NaNpO5C in Pmn21, #31 by DFT (r2SCAN) => distance to the convex hull 0.0 meV/atom, cohesive energy 5.87 eV atom⁻¹, calculated density 5.14 g/cc, formation energy per atom including spin-orbit coupling -2.466 eV atom⁻¹ [lab value: formation enthalpy = -1886 kJ/mol (298.15 K, solution calorimetry in 1.00 M HCl)]
FeTa3P6O24 in R3, #146 by r2SCAN+U and HSE06 => highest longitudinal piezoelectric constant e 0.08 C/m², largest longitudinal piezoelectric modulus d 1.8 pC/N, largest piezoelectric shear constant d 2.5 pC/N, hydrostatic d coefficient magnitude 0.1 pC/N, maximum longitudinal piezoelectric voltage coefficient 22.2 mV m/N, max. coupling kt² 0.1 %
TaAu3Te4 in P-43m, #215, evaluated at temperature T = 300 K by r2SCAN+rVV10 => frequency at which the normalised accumulated lattice thermal conductivity for 100 nm crystallites reaches 50% 23 cm-1, frequency at which the normalised accumulated lattice thermal conductivity for 100 nm crystallites reaches 90% 36 cm-1
Ga2Ca3N4 in C2/c, #15 by DFT (r2SCAN) => average on-site IFC (Ca) 124 N/m, average on-site IFC (Ga) 275 N/m, average on-site IFC (N) 185 N/m